Simulation summary

Hf2Ti2C3N [R3m, rhombohedral] | DFT (PBEsol) | V/N 11.0 A^3/atom
In2GaAs3 [P3m1, trigonal], ε_biax = +4.5% in the (0001) plane | r²SCAN+D4 | V/N 28.0 A^3/atom
VTaSe4 [Cmmm, orthorhombic], uniaxially strained by +1.5% along [001] | CHGNet 0.3.0 (machine-learned potential) | V/N 23.0 A^3/atom
Ge3SiC4 [P3m1, trigonal] | GFN1-xTB (tight binding) (remark: doubtful: it relaxed to a cell whose proportions differ from the given one's by over 8%) | V/N 19.1 A^3/atom
In5Ga3O12 [P1] | PET-OMAD-S (machine-learned potential) | V/N 11.1 A^3/atom
HfZrC2 [P4/mmm], -3.6% uniaxial strain along [001] | DFT (PBEsol) | V/N 12.2 A^3/atom
Ta2W [Fmmm, orthorhombic], uniaxially strained by -0.75% along [100] | PET-OMAD-S (machine-learned potential) | V/N 16.9 A^3/atom
Ni | optB88-vdW | V/N 10.8 A^3/atom; vs experiment: volume 10.94 Å³/atom (diffraction)
α-PbF2 [Pnma], +2.4% biaxial strain in the (001) plane | vdW-DF-cx | V/N 16.5 A^3/atom; vs experiment: unstrained PbF2 (Pnma): volume 16.01 Å³/atom (diffraction)
In6P5As [C222], -1.2% biaxial strain in the (001) plane | GFN1-xTB (tight binding) | V/N 26.6 A^3/atom
Pt3PdGeSi3 [Pm, monoclinic], ε_biax = -0.5% in the (010) plane | rev-vdW-DF2 | V/N 15.6 A^3/atom
Ba3CrN3 [P63/m], at 5 GPa | SevenNet-l3i5 (machine-learned potential) | V/N 21.4 A^3/atom